CrPb2O5 (C2/m) was studied in r²SCAN, where its lattice parameter a equals 13.99 Å, its unit-cell parameter b equals 5.705 Å and its cell parameter along the c axis equals 7.159 Å. Experimentally, CrPb2O5 (C2/m) has a = 14.018, b = 5.683, c = 7.143 Å (powder X-ray and electron diffraction, on the paper's own axes).
Al2MgS4 (R-3m) was studied in PBE+D3(BJ), where its lattice parameter a equals 3.668 Å, its cell parameter along the c axis equals 36.37 Å, its mass density equals 2.428 g/cm3, its mean nearest-neighbour (NN) spacing equals 2.258 Å and its mean layer spacing equals 12.12 Å.
Within PBE, NiPd (R-3m) is found to have a lattice parameter a of 2.697 Å, a cell parameter along the c axis of 12.71 Å, a mass density of 10.27 g/cm3, a mean nearest-neighbour (NN) spacing of 2.629 Å and a minimum atomic pair distance r_min of 2.629 Å.
Gallium replacing silicon in Cd2GeO6Si (R3) (on 1 of 4 sublattice sites) was studied in r²SCAN, where its lattice parameter a equals 5.044 Å, its cell parameter along the c axis equals 14.97 Å, its average distance from the dopant site to its 6 nearest neighbors equals 1.983 Å and its volume change per atom equals 1.573 %.
body-centered cubic Sr was studied in PBE, where its lattice parameter a equals 4.756 Å, its mass density equals 2.704 g/cm3, its mean nearest-neighbour (NN) spacing equals 4.119 Å and its mean Sr–neighbor distance (8 nearest neighbors) equals 4.119 Å. Measurements on it find a = 4.85 Å (γ, bcc, high-temperature phase, stable above 813 K) and a density of 2.52 g/cm³ (γ, bcc, high-temperature phase, actual measurement temperature unclear).
Br substituting for Se (next to 3 Pt) in HfPtSe4 (P-3m1) (1 in 16) was studied in rev-vdW-DF2, where its lattice parameter a equals 3.735 Å, its cell parameter along the c axis equals 11.56 Å, its average distance from the dopant site to its 3 nearest neighbors equals 2.651 Å and its volume change per atom equals 0.380 %.
Within PBE+D3(BJ), BiSbSeTe2 (P1) is found to have a lattice parameter a of 4.246 Å, a unit-cell parameter b of 7.354 Å and a cell parameter along the c axis of 10.25 Å.
AlIn3N5Sc (R3m) was studied in PBEsol, where its lattice parameter a equals 3.419 Å and its cell parameter along the c axis equals 42.12 Å.
Within PBEsol, TiMoPt2Ni2 (Cm) is found to have a lattice parameter a of 8.853 Å, a unit-cell parameter b of 2.733 Å, a cell parameter along the c axis of 7.327 Å, a mass density of 13.40 g/cm3, a mean nearest-neighbour (NN) spacing of 2.621 Å and a ∠(a, c) of the conventional cell of 114.4 degrees.
Bi substituting for Se (site 2 of 4) in Pt5S2Se8 (P-3m1) (1 in 32) was studied in PBE+D3(BJ), where its lattice parameter a equals 3.740 Å, its cell parameter along the c axis equals 24.06 Å, its average distance from the dopant site to its 3 nearest neighbors equals 2.725 Å and its volume change per atom equals 1.224 %.
Within PBEsol, Cu (Fm-3m) is found to have a lattice parameter a of 3.567 Å, a mean nearest-neighbour (NN) spacing of 2.522 Å and a mean Cu–neighbor distance (12 nearest neighbors) of 2.522 Å. In experiments on it, a = 3.62 Å (293 K).
Within PBE, bismuth replacing silicon in EuGe2-type CaSi2 (P-3m1) (on 1 of 18 sublattice sites) is found to have a lattice parameter a of 3.955 Å, a cell parameter along the c axis of 4.954 Å, an average distance from the dopant site to its 3 nearest neighbors of 2.707 Å and a volume change per atom of 3.684 %.
Within PBEsol, zirconium replacing scandium in NaCl-type PSc (6.25% Zr substitution) is found to have a lattice parameter a of 5.251 Å, an average distance from the dopant site to its 6 nearest neighbors of 2.624 Å and a volume change per atom of -0.181 %.
Within PBEsol, CrB-type CaSi (Cmcm) is found to have a lattice parameter a of 4.479 Å, a unit-cell parameter b of 10.66 Å and a cell parameter along the c axis of 3.866 Å. In experiments on CaSi (Cmcm), a = 4.59, b = 10.795, c = 3.91 Å (diffraction, on the paper's own axes).
In2Te3 (Cm) was studied in PBEsol, where its lattice parameter a equals 7.546 Å, its unit-cell parameter b equals 13.05 Å, its cell parameter along the c axis equals 4.362 Å, its mass density equals 5.803 g/cm3, its mean nearest-neighbour (NN) spacing equals 2.773 Å and its mean Te–neighbor distance (2 nearest neighbors) equals 2.805 Å. Experimentally, In2Te3 (F-43m) has a density of 5.798 g/cm³ (X-ray).
Within PBEsol, a (010)-oriented film of CoFe (around 12 Å thick, {110} surface in the parent cubic setting) is found to have a lattice parameter a of 2.779 Å, a unit-cell parameter b of 3.939 Å, a mean nearest-neighbour (NN) spacing of 2.390 Å and a vertical height h between the lowest and highest atoms of 10.04 Å.
Al substituting for Si (site 1 of 5) in SnSi5C3Ge3 (P3m1) (6.67% Al) was studied in PBE, where its lattice parameter a equals 3.586 Å, its cell parameter along the c axis equals 18.09 Å, its mean nearest-neighbor distance d_NN of the dopant site equals 1.974 Å and its volume change per atom equals 0.188 %.
Within PBE, MgC2 (I4/mmm) is found to have a lattice parameter a of 3.646 Å and a cell parameter along the c axis of 5.628 Å. Experimentally, MgC2 (I4/mmm) has c = 5.03 Å (CaC2 type).
Yttrium replacing strontium (site 1 of 2) in NO2SrTa (C2/m) (on 1 of 8 sublattice sites) was studied in PBEsol, where its lattice parameter a equals 11.34 Å, its unit-cell parameter b equals 7.986 Å, its cell parameter along the c axis equals 5.705 Å, its average distance from the dopant site to its 12 nearest neighbors equals 2.788 Å and its volume change per atom equals -0.990 %.
Cu2LaSi2 (I4/mmm) was studied in PBEsol, where its lattice parameter a equals 4.104 Å, its cell parameter along the c axis equals 9.854 Å, its mass density equals 6.447 g/cm3, its mean nearest-neighbour (NN) spacing equals 2.553 Å and its minimum atomic pair distance r_min equals 2.405 Å. Measurements on it find a = 4.152, c = 9.932 Å (ThCr2Si2 type, powder, 300 K, X-ray diffraction).
Within PBEsol, MnS (R-3m) is found to have a lattice parameter a of 3.582 Å and a cell parameter along the c axis of 8.657 Å.
Within PBEsol, ordered Sn0.5Ge0.5Te (Pm) is found to have a lattice parameter a of 4.326 Å, a unit-cell parameter b of 12.93 Å and a cell parameter along the c axis of 6.170 Å.
Within r²SCAN, CsCl-type AuLu is found to have a lattice parameter a of 3.508 Å, a mass density of 14.30 g/cm3, a mean nearest-neighbour (NN) spacing of 3.038 Å and a minimum atomic pair distance r_min of 3.038 Å. When it is measured, a = 3.495 Å (CsCl type, 298 K).
Within PBEsol, C substituting for N (next to 1 Al and 3 B) in AlBN2 (P3m1) (under -1% of biaxial strain in the (0001) plane, 25% C) is found to have a lattice parameter a of 2.823 Å, a cell parameter along the c axis of 4.822 Å, an average distance from the dopant site to its 4 nearest neighbors of 1.815 Å and a volume change per atom of 2.983 %.
CuLi2O2 (Immm) was studied in PBEsol, where its lattice parameter a equals 2.883 Å, its unit-cell parameter b equals 3.690 Å and its cell parameter along the c axis equals 9.149 Å. Experiment gives it a = 2.863, b = 3.662, c = 9.393 Å (diffraction, on the paper's own axes).
Br4K2Pd (P4/mmm) was studied in PBEsol, where its lattice parameter a equals 7.341 Å, its cell parameter along the c axis equals 4.299 Å, its mass density equals 3.614 g/cm3, its mean nearest-neighbour (NN) spacing equals 2.702 Å and its average nearest-neighbor distance for bromine atoms equals 2.433 Å. When it is measured, a = 7.409, c = 4.309 Å (diffraction) and the density is 3.559 g/cm³.
Tin replacing aluminum (site 4 of 5) in Al5Cu2Nb2Rh5 (P4mm) (20% Sn substitution) was studied in PBEsol, where its lattice parameter a equals 2.932 Å, its cell parameter along the c axis equals 22.99 Å, its average distance from the dopant site to its 8 nearest neighbors equals 2.767 Å and its volume change per atom equals 3.479 %.
Within r²SCAN, bismuth replacing titanium (site 2 of 2) in HfO8Ti2V (Cmm2) (on 1 of 4 sublattice sites) is found to have a lattice parameter a of 7.074 Å, a unit-cell parameter b of 6.581 Å, a cell parameter along the c axis of 6.153 Å, an average distance from the dopant site to its 6 nearest neighbors of 2.291 Å and a volume change per atom of 10.59 %.
MoSe5Te3W3 (P3m1) was studied in rev-vdW-DF2, where its lattice parameter a equals 3.386 Å and its cell parameter along the c axis equals 26.95 Å.
Mo3SSe5 (Cm) was studied in PBE+D3(BJ), where its lattice parameter a equals 12.73 Å, its unit-cell parameter b equals 3.261 Å, its cell parameter along the c axis equals 9.823 Å, its mass density equals 6.830 g/cm3, its mean nearest-neighbour (NN) spacing equals 2.482 Å and its ∠(a, c) of the conventional cell equals 121.5 degrees.
Within rev-vdW-DF2, bromine replacing tellurium in PtSe2Te2Ti (P-3m1) (12.5% Br substitution) is found to have a lattice parameter a of 3.804 Å, a cell parameter along the c axis of 11.46 Å, an average distance from the dopant site to its 3 nearest neighbors of 2.710 Å and a volume change per atom of -0.246 %.
Within PBEsol, carbon replacing nitrogen (next to 3 Mo and 3 W) in ordered W0.25Mo0.75N (P-6m2) (on 1 of 16 sublattice sites) is found to have a lattice parameter a of 2.841 Å, a cell parameter along the c axis of 11.34 Å, an average distance from the dopant site to its 6 nearest neighbors of 2.159 Å and a volume change per atom of 0.157 %.